First-principles data

compound & space group & system & method & remark & result & lab value \\
\hline
C₁₀H₅ClO₃ & P1̄ & at p = 6 GPa & DD-r2SCANH & - & calculated lowest direct bandgap 4.825 eV & - \\
Pt2NiSi3 & R3m & -2% biaxial strain in the (11-20) plane & r2SCAN meta-GGA & - & density of states N(E) averaged over approximately E_F ± 0.2 eV 0.392 states/eV per atom; strain energy per atom 6.638 meV atom⁻¹; average in-plane normal stress (+ tensile, − compressive) -3.554 GPa & - \\
Zr₃MnPd₄ & P4/mmm & - & MACE-MPA-0 (machine-learned potential) & - & Hill-averaged shear modulus G_H 39.07 GPa; polycrystalline Young's modulus (Hill) 104.0 GPa; single-crystal elastic constant C11 120.2 GPa; single-crystal elastic constant C12 86.97 GPa; single-crystal elastic constant C13 82.12 GPa; single-crystal elastic constant C33 198.9 GPa & - \\
C₁₆H₁₁BrO & P1 & - & r2SCAN+D3(BJ) & doubtful & electron band mass 5.40 mₑ & - \\
Mg₂HfTiN₄ & P1 & - & r2SCAN meta-GGA & - & ΔH_f -1.67 eV per atom & - \\
Hf3Si4C2Ge5 & R3m & - & DFT (PBEsol) & - & density of states N(E) averaged over approximately E_F ± 0.4 eV 0.461 states/eV per atom & - \\
BaMn2In2 & I4/mmm & - & vdW-DF-cx & - & magnetic moment per atom 0.00 Bohr magnetons per atom & - \\
Zn₂SSe & I4̄2d & - & PET-OMat-S (machine-learned potential) & - & single-crystal elastic constant C44 42.35 GPa; Poisson's ratio (Voigt–Reuss–Hill average) 0.286; v_L (polycrystal) 4.727 km/s; transverse sound velocity v_t of the polycrystalline aggregate 2.587 km/s; Θ_D (elastic) 307.3 K & - \\
Ti₃NbCo₂ & P4/mmm & - & DFT (PBEsol) & - & single-crystal elastic constant C33 205.4 GPa; single-crystal elastic constant C44 66.68 GPa; Poisson's ratio (Voigt–Reuss–Hill average) 0.366; v_L (polycrystal) 5.913 km/s; transverse sound velocity v_t of the polycrystalline aggregate 2.717 km/s; Θ_D (elastic) 377.7 K & - \\
C₇H₈N₄Te & P2₁ & at p = 3 GPa & HSE06+D3 & - & calculated E_g 1.78 eV & - \\
Ca₂NiCd₃Ga₄ & P4̄m2 & at the lattice parameters of Ca₂NiAu₃Ga₄ & r2SCAN+rVV10 & doubtful & density of states N(E) averaged over approximately E_F ± 0.2 eV 0.468 states/eV per atom & - \\
Ba2N6BrCl & Pm & - & HSE12s & - & calculated E_g 5.41 eV & - \\
ZnTe & - & +2.4% shear, axes [110] and [001] & HSE06 hybrid DFT & - & calculated lowest direct bandgap 2.071 eV; m_h* (harmonic average over directions) 0.252 mₑ; strain energy per atom 1.672 meV atom⁻¹; shear stress σ_s 0.768 GPa & unstrained ZnTe (sphalerite, F-43m): band gap = 2.25 eV (at Γ); unstrained ZnTe (zinc blende, F-43m): hole mass = 0.6 m_e (single value) \\
V₄Mo₃Ru₂ & P3̄m1 & at p = 4 GPa & AM05 & - & average volume per atom 13.6 Å3/atom & - \\
Ru₂Mn & P3̄m1 & at the lattice parameters of Fe₂Mn & DFT (PBEsol) & - & magnetic moment per atom 0.46 Bohr magnetons per atom & - \\
Ta₃Zr₂CN₄ & P3m1 & - & r2SCAN meta-GGA & - & bulk elastic modulus 288 GPa & - \\
C₆H₄BrNO & P2₁ & at p = 3 GPa & rVV10 & - & calculated lowest direct bandgap 0.724 eV & - \\
Mo₂CrRuN₄ & P3m1 & ordered, space group P3m1, 4% unlike pairs & r2SCAN meta-GGA & - & density of states N(E) averaged over approximately E_F ± 0.4 eV 0.581 states/eV per atom; configurational energy relative to the ordered P3̄m1 structure containing 18% unlike pairs 17.58 meV atom⁻¹ & - \\
TiZrO₄ & C2/m & - & r2SCAN meta-GGA & - & calculated E_g 3.56 eV & TiZrO4 (alloy, Pbcn): band gap = 3.65 eV (diffuse reflectance at room temperature) \\
V₅Pd & P4/mmm & +0.8% (001) biaxial strain & DFT (PBEsol) & - & density of states N(E) averaged over approximately E_F ± 0.2 eV 1.113 states/eV per atom; strain energy per atom 1.313 meV atom⁻¹; average in-plane normal stress (+ tensile, − compressive) 2.300 GPa & - \\
Sr₃RuS₆ & R3̄c & - & r2SCAN meta-GGA & - & ΔH_f -1.29 eV per atom & - \\
Li2InNiF8 & Cmmm & at 6 GPa & HSE06 hybrid DFT & - & maximum first-shell Ni–neighbour separation r_max 1.910 angstrom; ΔV/V_0 -7.496 % & - \\
YAu₃O₆ & C2/m & - & DD-PBE0 & - & calculated E_g 2.25 eV & - \\
V3B4 & Immm & -3% uniaxial strain along [001] & DFT (PBEsol) & - & density of states N(E) averaged over approximately E_F ± 0.2 eV 0.399 states/eV per atom; strain energy per atom 15.75 meV atom⁻¹; uniaxial stress σ (positive in tension) -20.55 GPa & - \\
Ag₂CuSbTe₄ & I4̄ & - & PET-MAD-S 1.6 (machine-learned potential) & - & wavenumber of the lowest-lying optical phonon at the Brillouin zone centre (negative if imaginary) 20.05 cm^-1 & - \\
HfZr₃S₆Se₂ & P3m1 & - & TM & doubtful: the gap is so narrow that the bands may be inverted & m_h* (harmonic average over directions) 0.268 mₑ & - \\
Ca6SO2Br6 & P-31m & - & r2SCAN+D3(BJ) & - & average volume per atom 24.7 Å3/atom & - \\
Y₃ZrRh₄ & P4/mmm & - & PET-OMAD-S (machine-learned potential) & - & average volume per atom 18.8 Å3/atom & - \\
VSi & P2₁3 & - & HSE06 hybrid DFT & - & density of states N(E) averaged over approximately E_F ± 0.2 eV 0.313 states/eV per atom; Hill-averaged shear modulus G_H 65.89 GPa; polycrystalline Young's modulus (Hill) 178.2 GPa; single-crystal elastic constant C11 280.1 GPa; single-crystal elastic constant C12 162.3 GPa; single-crystal elastic constant C44 71.05 GPa & - \\
C₁₄H₄I₆N₄ & P1̄ & - & HSE06+D3(BJ) & - & calculated lowest direct bandgap 2.320 eV & - \\
D022 TaPd3 & I4/mmm & - & HSE06 hybrid DFT & - & bulk elastic modulus 232 GPa & - \\
Sc₄Pt₂PdNi & R3̄m & at p = 4 GPa & DFT (PBEsol) & - & density of states N(E) averaged over approximately E_F ± 0.2 eV 0.666 states/eV per atom & - \\